First-principles data

Formula & Symmetry & System & Theory & Remark & Result & expt. \\
\hline
ordered SnS$_{1.75}$Se$_{0.25}$ & Pm, #6 & +3% strain applied along the [100] axis & LDA & - & calculated direct gap E$_g$,dir 0.764 eV & - \\
Au-In compound Au$_7$In$_3$ & C2, #5 & - & PBE & - & V/N 19.4 A^3/atom & Au7In3 (P-3): volume 18.32 Å³/atom (diffraction) \\
BaPbTi2O6 & I4mm & - & PBEsol & doubtful & average electron effective mass 0.67 mₑ & - \\
rutile SnO$_2$ & P4$_2$/mnm, #136 & -3% strain applied along the [001] axis & PBEsol & without LO-TO splitting & highest-frequency Γ mode without LO–TO splitting 740 cm^-1 & unstrained SnO2 (rutile, P42/mnm): highest zone-centre phonon 777 cm⁻¹ (single crystal, B2g mode) \\
Pb2HfRuO6 & C2/m & - & PBE & - & N(E) within ~0.2 eV of E$_F$ 0.308 states/eV per atom; spin polarization near the Fermi level -97.82 %; maximum local spin moment 1.374 μB & - \\
CaZnO$_2$ (calcium zinc oxide) & P3m1, #156 & - & revPBE+D3(BJ) & - & calculated band gap 2.44 eV & - \\
V$_6$PbGe (vanadium lead germanide) & P-6m2, #187 & - & rSCAN & - & N(E) within ~0.2 eV of E$_F$ 1.112 states/eV per atom & - \\
Li$_8$TiO$_6$ (lithium titanium oxide) & R-3, #148 & - & MACE-MPA-0 (machine-learned potential) & - & V/N 8.6 A^3/atom & - \\
TaNb$_2$N$_3$ (tantalum niobium nitride) & Amm2, #38 & uniaxial [010] strain of +4.5%, laterally clamped & PBEsol & - & N(E) within ~0.2 eV of E$_F$ 0.079 states/eV per atom; E$_{strain}$ 37.51 meV per atom; uniaxial normal stress (compression negative) 24.33 GPa & - \\
HfWCSi & R3m, #160 & - & PBE & doubtful: it includes the strain energy of another functional's geometry & formation enthalpy -0.36 eV per atom & - \\
MgZn$_2$O$_3$ (magnesium zinc oxide) & Cm, #8 & (001) plane strained biaxially by +2% & LDA & - & average electron effective mass 0.21 mₑ & - \\
Pd-Fe compound PdFe$_3$ & R-3m, #166 & - & MACE-MPA-0 (machine-learned potential) & - & formation enthalpy 0.10 eV per atom & - \\